At the DFT (PBE) level, Rb₂SrSnIBr₅ [#47] shows a cell volume per atom of 44 Å³/atom.
According to PBEsol+D3, wurtzite zinc sulfide has a cell volume per atom of 19 Å³/atom. Experimentally, ZnS (P63mc) has a volume of 19.81 Å³/atom (diffraction).
According to DFT (PBE), ferric chloride [#221] has a cell volume per atom of 27 Å³/atom. Measurements on FeCl3 (R-3) find a volume of 23.12 Å³/atom (diffraction).
According to PBE+D3(BJ), Sb₅Al₃P₄As₄ [#1] (remark: doubtful: it relaxed to a cell whose proportions differ from the given one's by over 8%) has a cell volume per atom of 23 Å³/atom.